Calculated properties

SnSiGeO₆ in P1
functional: rigid-ion Morse (force field)
bulk modulus K: 13 GPa

ordered AlP₀.₈As₀.₂ in I4̄
functional: DFT (PBE)
cell parameter a: 8.773 Å
unit-cell parameter c: 5.549 Å

Si₂CGe in Pmm2
functional: DFT (PBEsol)
density of states N(E) averaged over approximately EF ± 0.4 eV: 0.146 states/eV per atom

Ta₂PdS₆ in C2/m, isolated sheet, 1 layer
functional: DFT (PBE)
vacuum work function: 5.45 eV

beta-indium monoselenide in P6₃/mmc, isolated sheet, 2 layers
functional: HSE06@PBE
conduction band minimum below the vacuum level: 4.31 eV
experiment: InSe (layered, R3m): electron affinity 4.45 eV (few layers)

zinc-blende TiC in F-43m, neutral C vacancy, 32-atom cell, Ti-rich
functional: r2SCAN meta-GGA
remark: doubtful: it includes the strain energy of another functional's geometry
E_form: 0.41 eV

CsKAg₄Cl₄IBr in Pm, Liᵢ⁰ defect, 24-atom cell, from the pure elements
functional: DFT (PBEsol)
E_form: -0.98 eV

HfZr3CN3 in Pmmm, neutral N-on-C antisite, 32-atom cell, from the pure elements
functional: DFT (PBE)
remark: doubtful: it includes the strain energy of another functional's geometry
E_form: -1.45 eV

InTe in P63/mmc, sheet, 1 layer
functional: HSE06@PBE
calculated band gap: 2.22 eV
experiment: InTe (P63/mmc): band gap 1.8 eV (film, 2 layers, scanning tunnelling spectroscopy)

Sc₂AlInN₄ in Pmm2
functional: PET-OMAD-S (machine-learned potential)
atomic volume: 10.9 A^3/atom

marcasite FeTe2 in Pnnm, (010) surface, 18.5 Å film
functional: WC
remark: doubtful: it includes the strain energy of another functional's geometry
surface energy per unit area: 1.08 J/m2

CdHg₂Zn₂Te₅ in Imm2
functional: PW91
remark: doubtful: it includes the strain energy of another functional's geometry
Cd₃Zn₂Te₅–Hg₃Zn₂Te₅ mixing energy (Imm2 endmembers as reference): 0.829 meV/atom

TiGeSi in Fdd2, Hᵢ⁰ defect, 36-atom cell, from the pure elements
functional: r2SCAN meta-GGA
E_form: 0.45 eV

MgZn₃S₂Se₂ in P3m1
functional: r2SCAN meta-GGA
calculated maximum gap around the Fermi energy: 2.111 eV
calculated gap between the highest occupied and lowest unoccupied levels: 2.111 eV

(112̄0) α-lithium aluminate surface in R3̄m, 9.8 Å film
functional: DFT (PBEsol)
conduction band minimum below the vacuum level: 2.28 eV

(110) zinc-blende gallium phosphide surface in F4̄3m, 9.6 Å film
functional: MACE-MPA-0+D3(BJ) (machine-learned potential)
surface energy per unit area: 1.02 J/m2
experiment: surface energy 1.5 J/m² (single crystal, (110) face, indentation bend fracture)

CeMg2Si2-type BaPd₂As₂
functional: DFT (PBEsol)
density of states N(E) averaged over approximately EF ± 0.4 eV: 0.509 states/eV per atom

(110) Pb₃S₂Se surface in I4/mmm, 6.0 Å film
functional: PET-OMAD-S (machine-learned potential)
surface energy per unit area: 0.17 J/m2

Rb₂PtS₂ in Immm, S_Pt⁰ defect, 35-atom cell
functional: DFT (PBE)
average outward breathing displacement of the defect's nearest neighbours: 0.115 Å
maximum atomic displacement in the host lattice: 0.118 Å

HfZrS4 in C2/m
functional: r2SCAN+D3(BJ)
atomic volume: 22.4 A^3/atom

(100) In₂AlP₂Sb surface in I4mm, 5.6 Å film
functional: DFT (PBE)
remark: doubtful
density of states N(E) averaged over approximately EF ± 0.2 eV: 0.505 states/eV per atom

HfAgGe in I4/mmm, Hfᵢ⁰ defect, 30-atom cell, from the pure elements
functional: PET-OMat-S (machine-learned potential)
E_form: 3.08 eV

(100) InGaAl₂N₄ surface in I4̄, 9.1 Å film
functional: DFT (PBEsol)
E_vac − E_VBM: 4.79 eV

HfSnSi₂O₈ in I4̄m2, Al_Si defect (site 1 of 2), 1 in 6
functional: DFT (PBEsol)
remark: doubtful
total magnetic moment per cell: 0.486 Bohr magnetons
largest local magnetic moment (spin contribution): 0.041 Bohr magnetons

Mg14SnSb in Amm2, neutral Sb-on-Mg antisite (site 5 of 7), 32-atom cell
functional: DFT (PBEsol)
remark: doubtful
density of states N(E) averaged over approximately EF ± 0.4 eV: 0.394 states/eV per atom

ordered Ge₀.₅Si₀.₅O₂ in F222
functional: DFT (PBE)
formation energy: -2.18 eV per atom

Au₅Ga in R32
functional: DFT (PBEsol)
cell parameter a: 4.991 Å
unit-cell parameter c: 14.01 Å

(112̄0) AlB2-type scandium diboride surface, 6.3 Å film
functional: AM05
remark: doubtful
density of states N(E) averaged over approximately EF ± 0.2 eV: 0.605 states/eV per atom

ordered Hf₀.₇₅Ti₀.₂₅N in Pm3̄m
functional: DFT (PBEsol)
density of states N(E) averaged over approximately EF ± 0.4 eV: 0.363 states/eV per atom

gold, (001) surface slab, about 10 Å thick, with Fe for the outermost Au
functional: RPBE
magnetization M: 1.25 μB/atom

(112̄0) ZnSnTe₃ surface in R3m, 6.3 Å film
functional: DFT (PBEsol)
E_vac − E_VBM: 5.11 eV

ordered Zr₀.₂₅Ti₀.₇₅O₂ in Cmmm
functional: rigid-ion Morse (force field)
atomic volume: 11.0 A^3/atom